{"formula": "zinc-blende BP", "sg": "F-43m", "xc": "HSE06 hybrid DFT", "calculated Eg [eV]": 2.0, "experiment": "band gap = 2.0 eV (300 K)"}
{"formula": "α-rhombohedral elemental boron", "case": "(0001) biaxial strain, ε∥ = -3%, ε⊥ = 0", "xc": "optB86b-vdW", "calculated Eg [eV]": 0.9, "experiment": "unstrained B (β-rhombohedral, R-3m): band gap = 1.45 eV (indirect interband, 10B enriched, extrapolated to 0 K)"}